BaLuO<sub>6</sub>I (space group P312, trigonal) was studied in DFT (PBEsol) (remark: without LO-TO splitting), where its highest optical phonon frequency at Γ equals 668 1/cm.
Fe2BiSbO8 (space group Immm) (+1.6% uniaxial strain along [100]) was studied in HSE06 hybrid DFT (remark: without LO-TO splitting), where its highest optical phonon frequency at Γ equals 740 1/cm.
Within HSE12s, Y2FeZnC (space group P4/mmm) (+3.6% uniaxial strain along [110], other dimensions held) (remark: without LO-TO splitting) is found to have a highest optical phonon frequency at Γ of 704 1/cm.
CO<sub>2</sub> (space group P4<sub>2</sub>/mnm, tetragonal) was studied in HSE06+D3 (remark: without LO-TO splitting), where its highest optical phonon frequency at Γ equals 2431 1/cm. Measurements on CO2 (alpha-CO2 (cubic), Pa-3) find a highest zone-centre phonon of 2344 cm⁻¹ (film, 65 K, infrared transmission spectroscopy).
Ag<sub>2</sub>ZrCl<sub>6</sub> (space group R-3, rhombohedral) (+2% biaxial strain in the (0001) plane, other dimensions held) was studied in HSE06+D3(BJ) (remark: without LO-TO splitting), where its highest optical phonon frequency at Γ equals 329 1/cm.
Within PET-MAD-S 1.6 (machine-learned potential), Ni<sub>3</sub>In<sub>2</sub>Ge (space group P6/mmm, hexagonal) (remark: without LO-TO splitting) is found to have a highest optical phonon frequency at Γ of 293 1/cm.
Within HISS, ordered Al<sub>0.25</sub>In<sub>0.75</sub>N (space group P-43m, cubic) (remark: without LO-TO splitting) is found to have a highest optical phonon frequency at Γ of 678 1/cm.
CsRbGe<sub>2</sub>F<sub>6</sub> (space group Pm, monoclinic) was studied in PBE0-1/3+SOC (remark: without LO-TO splitting), where its highest optical phonon frequency at Γ equals 576 1/cm.